Calculated properties

| formula | symmetry | system | functional | result | lab value |
|---|---|---|---|---|---|
| Ba$_{2}$OSe | P4/nmm, No. 129 | - | r2SCAN meta-GGA | average volume per atom 29.6 Å³/atom | - |
| Cs3Ca2MgBi3 | Pmmn | - | r2SCAN+rVV10 | density 4.96 g/cm³; E$_{hull}$ (compound itself excluded from the hull) 3 meV per atom; cohesion energy 2.63 eV per atom | - |
| La₂NiRuO₆ | R-3 | - | r2SCAN meta-GGA | heat of formation -2.50 eV per atom | - |
| Au$_{2}$CrF$_{7}$ | C2/m, No. 12 | - | r2SCAN+U | density 5.89 g/cm³; E$_{hull}$ (compound itself excluded from the hull) 69 meV per atom | - |
| HfTaB4 | P6/mmm | - | DFT (PBE) | computed electronic band gap 0.00 eV | - |
| Ce$_{2}$Yb$_{7}$O$_{10}$ | P2/m, No. 10 | - | r2SCAN+U | heat of formation -3.33 eV per atom | - |
| brannerite-type MgV$_{2}$O$_{6}$ | C2/m, No. 12 | - | r2SCAN+rVV10 | average volume per atom 10.9 Å³/atom | volume 11.28 Å³/atom (diffraction) |
| NaAgZr$_{2}$F$_{11}$ | C2/m, No. 12 | - | r2SCAN meta-GGA | density 3.77 g/cm³; E$_{hull}$ (compound itself excluded from the hull) 27 meV per atom; cohesion energy 5.03 eV per atom | - |
| NbVOF5 | I4mm | - | r2SCAN+U | heat of formation -3.22 eV per atom | - |
| Ti$_{3}$Pt$_{4}$Sb$_{4}$ | I-42m, No. 121 | start: r²SCAN | GW (G0W0@r2SCAN) | computed electronic band gap 1.11 eV | - |
| orthorhombic SiSe$_{2}$ | Ibam, No. 72 | - | r2SCAN+rVV10 | computed electronic band gap 2.01 eV | SiSe2 (phase not stated): band gap 2.4 eV |
| ZrRuSi | P-62m, No. 189 | - | r2SCAN meta-GGA | bulk modulus B$_{0}$ 203 GPa | - |
| NaCrCl3 | Pnma | - | r2SCAN+rVV10 | average volume per atom 21.1 Å³/atom | - |
| Li$_{2}$MgSnSe$_{4}$ | Pc, No. 7 | gap: HSE06, wavelength: 589, thickness: 500 | r2SCAN+rVV10 with independent particles and HSE06's gap | polarization-dependent absorption edge shift 0.06 eV; abs. coeff. (589 nm) 0.00 per μm; photovoltaic efficiency limit for an absorber thickness of 500 nm 5.7 %; ε$_{∞}$ (IPA) 5.03; Abbe number 9.9 | - |
| TlIr$_{5}$Se$_{8}$ | C2/m, No. 12 | - | r2SCAN+rVV10 | density 10.02 g/cm³; E$_{hull}$ (compound itself excluded from the hull) 125 meV per atom; cohesion energy 4.70 eV per atom | - |
| Zr$_{3}$Ir | Pm-3n, No. 223 | - | r2SCAN meta-GGA | net magnetization 0.00 μB per atom | - |
| CrVCl$_{4}$ | C2/c, No. 15 | - | r2SCAN+U | E$_{hull}$ (compound itself excluded from the hull) 7 meV per atom | - |
| MgTiNbSn | Ama2 | - | r2SCAN meta-GGA | heat of formation -0.14 eV per atom | - |
| MoMnP | P2$_{1}$/m, No. 11 | - | r2SCAN meta-GGA | net magnetization 0.00 μB per atom | - |
| Hg$_{3}$N$_{2}$ | R-3m, No. 166 | - | r2SCAN+D4 | density 9.49 g/cm³ | - |
| Au$_{4}$P$_{2}$S$_{6}$ | P-1, No. 2 | - | DFT (PBE) | computed electronic band gap 1.48 eV | - |
| Sr$_{2}$PtSe | Fm-3m, No. 225 | - | r2SCAN+rVV10 | density 7.28 g/cm³; E$_{hull}$ (compound itself excluded from the hull) 244 meV per atom; cohesion energy 4.55 eV per atom | - |
| K$_{2}$V$_{4}$O$_{9}$ | I-4, No. 82 | - | r2SCAN+U | average volume per atom 14.6 Å³/atom | - |
| UPd₂Ga | Pnma | - | r2SCAN meta-GGA | maximum local magnetic moment 2.47 Bohr magnetons; μ$_{0M}$ 0.00 T; magnitude of the spin polarisation P at the Fermi energy 0.0 %; energy change from FM to the most stable non-FM ordering -7 meV per magnetic atom | - |
| Al$_{2}$(CN$_{2}$)$_{3}$ | C2/m, No. 12 | - | r2SCAN+rVV10 | density 2.51 g/cm³; E$_{hull}$ (compound itself excluded from the hull) 84 meV per atom; cohesion energy 5.94 eV per atom | - |
| LuYCl6 | R3 | - | r2SCAN0 | average volume per atom 31.2 Å³/atom | - |
| LiMn2AsO6 | P1 | - | r2SCAN+U | density 4.76 g/cm³; E$_{hull}$ (compound itself excluded from the hull) 36 meV per atom | - |
| NdMnGe3 | Cm | - | r2SCAN meta-GGA | average volume per atom 19.5 Å³/atom | - |
| NaSbSe2 | C2/c | - | G0W0@r2SCAN (with r2SCAN's spin-orbit coupling added) | computed direct bandgap E$_{g}$,dir (G0W0 with SOC) 1.43 eV; smallest vertical gap minus band gap by single-shot GW including spin-orbit effects 0.00 eV | - |
| V$_{3}$O$_{5}$ | Cmc2$_{1}$, No. 36 | - | r2SCAN+U | maximum local magnetic moment 1.45 Bohr magnetons; μ$_{0M}$ 0.65 T; energy change from FM to the most stable non-FM ordering 2 meV per magnetic atom | V3O5 (P2/c): ordered moment 1.05 μB (for V, 1.5 K, neutron powder diffraction) |
| Co(OH)F | Pnma, No. 62 | - | r2SCAN meta-GGA | average volume per atom 9.3 Å³/atom | - |
| Mn$_{2}$SiO$_{4}$ | I-42d, No. 122 | - | PBE0 | E$_{g}$ (PBE0) 4.76 eV | - |